GaZr2N (P63/mmc) | PET-OMAD-S (machine-learned potential) | bulk modulus: 139 GPa
InPt2CdBa (F222) | AM05 | density of states within about 0.2 eV of the Fermi level: 0.464 states/eV per atom
WAl2 (Cmcm) | r²SCAN (remark: without LO-TO splitting) | highest zone-center phonon frequency: 429 cm⁻¹
tetragonal CHN, P = 4.5 GPa | HSE06+D3 | change in volume: -27.37 %
Cu3AuPt2 (P4/mmm) | r²SCAN | calculated band gap: 0.00 eV
Hg3CdTe4 (I-42m) | r²SCAN | elastic constant C44: 19.92 GPa | Poisson's ratio (Hill average): 0.346 | longitudinal speed of sound in a polycrystal: 2.856 km/s | transverse speed of sound in a polycrystal: 1.385 km/s | elastic Debye temperature: 141.0 K
Al2Ga2SrBa (P4mm) | SevenNet-0 (machine-learned potential) | formation energy: -0.41 eV per atom
SnMgO3 (Cmcm) | HSE06 | calculated band gap: 3.64 eV [expt.: SnMgO3 (phase not stated): optical gap = 3.38 eV (film, direct allowed, spray-deposited from 1:1 Mg:Sn solution, annealed at 500 C, Tauc plot)]
AlV5 (Cmmm), P = 5 GPa | PET-OMat-S (machine-learned potential) | volume: 13.3 Å³ per atom
ZnNiFe2C (P4/mmm) | GGA-PBEsol | density of states within about 0.4 eV of the Fermi level: 0.820 states/eV per atom | spin polarisation near the Fermi level: -41.84 % | highest zone-centre vibration of the computed cell: 808.8 cm⁻¹ | largest spin moment on one atom: 1.269 μB | energy of mixing from Fe3ZnC and Ni3ZnC in the Pm-3m structure: 14.92 meV/atom
AgK3C4N4 (R3c) | r²SCAN | lowest optical phonon at the zone centre (negative if imaginary): 41.28 cm⁻¹ | mean electronic relative permittivity: 2.399 | long-wavelength refractive index (mean over directions): 1.549 | birefringence (extraordinary less ordinary index): -0.010
AlIn4AsSb4 (R3m) | r²SCAN | lattice constant a: 4.520 Å | lattice constant c: 55.39 Å | density: 5.330 g/cm³ | mean distance to the nearest neighbour: 2.729 Å
PdSbAs (Pmn21) | HSE06 | density of states within about 0.2 eV of the Fermi level: 0.290 states/eV per atom
CaGeIn4Se8 (R3m) | r²SCAN (remark: without LO-TO splitting) | highest zone-center phonon frequency: 245 cm⁻¹
Mo2NbTaP4 (Pmm2) | r²SCAN | lattice constant a: 3.281 Å | lattice constant b: 6.490 Å | lattice constant c: 5.687 Å | density: 8.085 g/cm³ | mean distance to the nearest neighbour: 2.486 Å
V2N (Pnnm) | GGA-PBEsol | bulk modulus: 280 GPa
VCa5O6 (C2/m), [010] axis strained uniaxially by +2% | r²SCAN (remark: not the ground state; without LO-TO splitting) | highest zone-center phonon frequency: 485 cm⁻¹
CsLuSeTe (R3m) | GGA-PBEsol | static dielectric constant: 13.7
TaGaBa2O6 (P4/mmm) | GGA-PBEsol | bulk modulus: 163 GPa
WV (Fd-3m) | PET-OMAD-S (machine-learned potential) | volume: 14.4 Å³ per atom
TiSiC2 (R3m) | r²SCAN | lattice constant a: 3.183 Å | lattice constant c: 16.03 Å | density: 3.540 g/cm³ | mean distance to the nearest neighbour: 1.930 Å | shortest distance from C to its first shell of neighbours: 1.897 Å | longest distance from C to its first shell of neighbours: 2.083 Å
Cd4Zn2Te5Se (Cm) | HSE06 | volume: 32.0 Å³ per atom
CuAu-ordered InCuS2 | LC-ωPBE | volume: 20.7 Å³ per atom [expt.: InCuS2 (I-42d): volume = 21.04 Å³/atom (diffraction)]
cristobalite-type BAsO4, (110) biaxial strain, ε∥ = +2.4%, ε⊥ = 0 | r²SCAN | calculated smallest direct gap: 5.621 eV